Task: estimate the r2SCAN result for C15 PuNi$_{2}$.
Answer: volume 14.8 Å³/atom
In the lab, it shows a volume of 15.29 Å³/atom (diffraction).

Q: What does HSE06 give for PdAl$_{2}$ in Fm$\bar{3}$m (under 16 GPa pressure)?
A: The volume is 15.4 Å³/atom.